Calculated properties

| formula | space group | system | lab value | theory | remark | result |
|---|---|---|---|---|---|---|
| orthorhombic bismuth(III) fluoride | - | - | - | PBE | - | longest F–neighbour distance in the first coordination sphere 3.005 angstrom |
| Bi1 O6 Sb1 Sr1 | P312 | external pressure of 20 GPa | - | PBEsol | - | softest optical mode frequency at q = 0 (negative if unstable) -35.84 cm⁻¹; average electronic part of the relative permittivity 4.154; zero-frequency electronic refractive index (directional average) 2.038; Δn (ne − no) -0.206 |
| wurtzite InAs | P63mc | - | - | revPBE | - | softest optical mode frequency at q = 0 (negative if unstable) 42.32 cm⁻¹ |
| EuHfO2Cl2 | P4mm | - | - | PBEsol | doubtful | D(E) averaged from about 0.2 eV below to about 0.2 eV above EF 0.597 states/eV per atom; spin polarisation near the Fermi level 77.93 % |
| Bi1 Sb1 Se2 | P3m1 | - | - | vdW-DF-cx | doubtful: it includes the strain energy of another functional's geometry | E_f -0.32 eV per atom |
| LiCo3O6 | C2/m | +2% biaxial strain in the (001) plane | - | vdW-DF-C09 | - | net magnetization 0.20 μB per atom |
| Ge1 Pb1 | P6₃mc | -0.75% (11-20) biaxial strain | - | LAK | - | volume 34.2 Å³/atom |
| Cs2HgSe | Fm-3m | on the lattice of Cs2HgTe | - | PBEsol | - | polycrystalline longitudinal sound velocity 1.727 km/s; shear sound speed (polycrystalline) 1.022 km/s; Debye temperature (elastic) 96.48 K |
| Pb3 S4 Sn1 | Cmmm | external pressure of 2 GPa | - | PBEsol | - | volume 24.4 Å³/atom |
| Ga3 In1 S1 Se3 | P3m1 | - | - | LDA | - | hole conductivity effective mass (directional harmonic mean) 0.214 m₀ |
| ordered Cd₀.₂Zn₀.₈S | I-4m2 | - | - | PBE | - | volume 21.3 Å³/atom |
| S1 Se3 Si1 Sn1 | - | nanosheet | - | revPBE | doubtful | ionization energy 5.80 eV |
| ordered W₀.₅Mo₀.₅Co₃ | P-6m2 | - | - | EAM (force field) | without LO-TO splitting | highest optical phonon frequency at Γ 294 cm⁻¹ |
| Ir2 Pt1 Si4 Ti1 | Pm | -2% [010] uniaxial strain | - | PBEsol | - | D(E) averaged from about 0.2 eV below to about 0.2 eV above EF 0.482 states/eV per atom; energy relative to the unstrained structure 1.511 meV per atom; tension-positive uniaxial stress -1.621 GPa |
| Al5 As2 In3 P2 Sb4 | Cm | - | - | PET-OMat-S (machine-learned potential) | - | volume 28.0 Å³/atom |
| Hf1 N5 V2 Zr2 | R-3m | +4.5% (11-20) biaxial strain | - | PBEsol | - | volume 11.0 Å³/atom |
| Ge1 Ni3 Pt1 Si3 | Pm | - | - | LDA | doubtful: it includes the strain energy of another functional's geometry | E_f -0.56 eV per atom |
| ordered FeS₀.₅Te₀.₅ | - | nanosheet, ΔL/L0 = +4.8% along the in-plane direction orthogonal to a shortest lattice vector, other dimensions clamped | - | BLYP | doubtful | energy relative to the unstrained structure 40.80 meV per atom; uniaxial stress (tension positive) 3.791 N/m |
| L10 FeNi | - | - | Fe0.5Ni0.5 (alloy, Fm-3m): saturation moment per atom 1.69 μB (experimental value quoted from Swartzendruber et al.) | LDA | - | net magnetization 1.47 μB per atom |
| CdF2 | - | sheet, +0.8% uniaxial strain along a shortest lattice vector | - | HSEsol | - | electron affinity (EA) 4.56 eV |
| Hf1 O8 Ti2 Zr1 | I-4m2 | - | - | SevenNet-0+D3(BJ) (machine-learned potential) | - | volume 12.4 Å³/atom |
| Al1 Ga1 In2 N4 | Pm | +2% (010) biaxial strain | - | PBE0@PBE | - | calculated Eg (direct) 2.207 eV |
| VBGe2 | P3m1 | - | - | PET-OMat-S (machine-learned potential) | without LO-TO splitting | highest optical phonon frequency at Γ 448 cm⁻¹ |
| Ba2 O3 Pd1 | Immm | +3% (001) biaxial strain | - | LDA | - | D(E) averaged from about 0.2 eV below to about 0.2 eV above EF 0.183 states/eV per atom; energy relative to the unstrained structure 19.95 meV per atom; mean in-plane stress (negative in compression) 5.914 GPa |
| Al1 Co1 Mn1 Si1 | F-43m | +0.75% [111] uniaxial strain | - | PET-OMat-S (machine-learned potential) | without LO-TO splitting | highest optical phonon frequency at Γ 362 cm⁻¹ |
| Ge4 Ni3 Pt1 | Pm | - | - | MACE-MPA-0 (machine-learned potential) | - | G_VRH 48.51 GPa; Young's modulus (Voigt–Reuss–Hill average) 128.8 GPa |
| PdAg4Cd2Au | R-3m | - | - | PBE | - | mass density 10.95 g/cm^3; average distance from each atom to its closest neighbor 2.847 angstrom; cell parameter a 4.680 angstrom; unit-cell edge length c 23.03 angstrom; average distance from the Au site to its 8 nearest neighbors 2.872 angstrom |
| Hf2 O8 Sc1 Ta1 | I-4 | - | - | PBE | - | electron effective mass m* 1.79 m₀ |
| Ir3 Ru1 Sn4 | R3 | - | - | r²SCAN | - | total DOS at the Fermi energy 0.708 states/eV per atom |
| YGaN2 | P3m1 | - | - | PBE | - | G_VRH 38.23 GPa; Young's modulus (Voigt–Reuss–Hill average) 103.6 GPa; elastic stiffness constant C11 176.2 GPa; elastic stiffness constant C12 83.95 GPa; elastic stiffness constant C13 95.00 GPa |
| NaAsNF | R3m | - | - | PBEsol | - | E_f -0.94 eV per atom |
| Co1 Cu1 Fe1 Pb1 | F-43m | - | - | PBE | - | net magnetization 1.00 μB per atom |